When In2PAs (R3m) is calculated with SevenNet-0 (machine-learned potential), the E_form is -0.22 eV per atom. We ran DFT-PBE on hexagonal KNbSe₂ (P6₃/mmc) (under biaxial strain of -3% in the (0001) plane) and found that its lattice parameter a is 3.516 Å, its lattice parameter c is 16.59 Å, its crystallographic density Dx is 5.420 g/cm^3, its mean nearest-neighbour (NN) spacing is 2.769 Å, its shortest Se nearest-neighbour distance is 2.621 Å and its first-shell Se bond distance (max.) is 2.621 Å. Experiment gives unstrained KNbSe2 (P63/mmc) a = 3.48, c = 17.04 Å (diffraction). We ran DFT-PBEsol on vacancy-ordered double perovskite cesium tellurium chloride (Fm3̄m) (under biaxial strain of -1% in the (001) plane) (remark: doubtful) and found that its harmonic mean of the directional hole effective masses is 1.938 m_0. We ran DFT-r2SCAN on orthorhombic HfZrSi₂O₈ (Cmm2) and found that its conduction-band effective mass is 1.94 m_0.